First-principles data

HSE06@PBE predicts that ordered ZnS0.5Te0.5 [R3m, No. 160] has a calculated band gap of 1.15 eV. In the lab, ZnS0.5Te0.5 (alloy) shows a band gap of 2.36 eV.
PBE gives Sn5S2SeTe2 [I4mm, No. 107] (at p = 1.5 GPa) a change in volume of -3.803 %.
PBE gives wurtzite GaP [P63mc] a calculated band gap of 1.47 eV. In experiments on GaP (P63mc), the band gap is 2.19 eV (nanostructure, film, 10 K, photoluminescence excitation).
LDA gives MnCo [P-6m2] a volume of 9.7 Å³ per atom.
PBE gives V9Tc4P [P63/mmc] a lattice constant a of 7.525 Å and a lattice constant c of 8.145 Å.
r2SCAN gives ordered Ge0.5Si2.5N4 [I-4, No. 82] a formation energy of -1.00 eV per atom.
GLLB-SC gives BiSbS3 [Cc, No. 9] a calculated band gap of 2.60 eV.
PBEsol predicts that Ru3PtPdNi [Pmm2] (remark: doubtful: it includes the strain energy of another functional's geometry) has a formation energy of 0.19 eV per atom.
PET-OMat-S (machine-learned potential) gives FePt [R-3m] a volume of 14.1 Å³ per atom. As measured, FePt (P4/mmm) has a volume of 13.80 Å³/atom (diffraction).
PET-OMAD-S+D3(BJ) (machine-learned potential) gives PbSiP2 [R3m, No. 160] a lowest optical phonon at the zone centre (negative if imaginary) of 47.89 cm⁻¹.
PBEsol gives a sheet of Sc2PCl2I (-1.5% in-plane biaxial strain) an energy relative to the unstrained cell of 3.362 meV/atom and a mean in-plane stress, positive in tension of -1.296 N/m.
rigid-ion Morse (force field) gives ordered Sn0.5Si0.5O2 [Cmmm, No. 65] a volume of 10.1 Å³ per atom.
PBEsol gives Pb3HfTi2O9 [Pmm2] a volume of 13.1 Å³ per atom.
PBE predicts that PbGeSSe [R3m] has a hole mass (harmonic mean over directions) of 0.205 m_e.
rVV10 predicts that A15 Ti3Hg has a calculated band gap of 0.00 eV.
GW (G₀W₀@PBE) gives Cu2InAlO4 [P-3m1, No. 164] a calculated band gap of 1.80 eV.
PBEsol gives SnSi5C4Ge2 [Cm, No. 8] (+1.5% biaxial strain parallel to (010)) a density of states within about 0.4 eV of the Fermi level of 0.152 states/eV per atom, an energy relative to the unstrained cell of 5.450 meV/atom and a mean in-plane stress, positive in tension of 4.210 GPa.
PBEsol gives ordered Ga0.125In0.875N [Pmm2, No. 25] a volume of 15.0 Å³ per atom.
PBE gives cubic perovskite NdCoO3 [Pm-3m] a density of states within about 0.2 eV of the Fermi level of 1.964 states/eV per atom, a spin polarisation near the Fermi level of 91.67 % and a largest spin moment on one atom of 2.921 μB.
PBEsol predicts that Sb4Ga3P5As2 [R3m, No. 160] has a density of states within about 0.4 eV of the Fermi level of 0.269 states/eV per atom.
PET-MAD-S 1.6 (machine-learned potential) gives ordered ZnSe0.5Te0.5 [P3m1, No. 156] a formation energy of -0.70 eV per atom.
PBE predicts that tin dioxide (SnO2) [P4_2/mnm, No. 136] (cell parameters taken from PbO2) (remark: without LO-TO splitting) has a highest zone-center phonon frequency of 536 cm⁻¹. In experiments on unstrained SnO2 (rutile, P42/mnm), the highest zone-centre phonon is 776 cm⁻¹ (B2g Raman).
PBE gives Li2HN [R3m] a calculated smallest direct gap of 2.559 eV.
r²SCAN+rVV10 predicts that ordered Ga0.5Al0.5N [R-3m, No. 166] (at p = 12 GPa) (remark: doubtful) has a hole mass (harmonic mean over directions) of 0.850 m_e.
MS2 gives 2H-gallium arsenide (ε_[0001] = +3.6%, uniaxial) (remark: without LO-TO splitting) a highest zone-center phonon frequency of 270 cm⁻¹. Experimentally, GaAs (P63mc) has a highest zone-centre phonon of 267 cm⁻¹ (nanostructure, Raman scattering at room temperature).
PBE predicts that ordered Hf0.75Zr0.25O2 [C2/m, No. 12] (-2% biaxial strain parallel to (001)) has a volume of 12.4 Å³ per atom.
LDA predicts that ordered Mg0.5Zn0.5O [P3m1, No. 156] (+0.5% biaxial strain parallel to (0001)) has a static dielectric constant of 7.3.
PBEsol predicts that Au2Bi [P6_3/mmc, No. 194] (at p = 1.5 GPa) has a change in volume of -1.333 %.
RPBE+D3 gives theta-alumina a calculated band gap of 4.41 eV. In experiments on it, the band gap is 7.4 eV (θ).
PBE predicts that CsRbPdHgI6 [P42/mmc] has an energy relative to the I-4m2 order of -0.109 meV/atom.
PBEsol predicts that Ba2RuPbO6 [P4/mmm, No. 123] (ε_[100] = +1.2%, uniaxial) has a largest spin moment on one atom of 1.898 μB, an energy relative to the unstrained cell of 1.100 meV/atom and a uniaxial stress, positive in tension of 2.328 GPa.
PBEsol predicts that K3GaF6 [Fm-3m] has a formation energy of -2.78 eV per atom.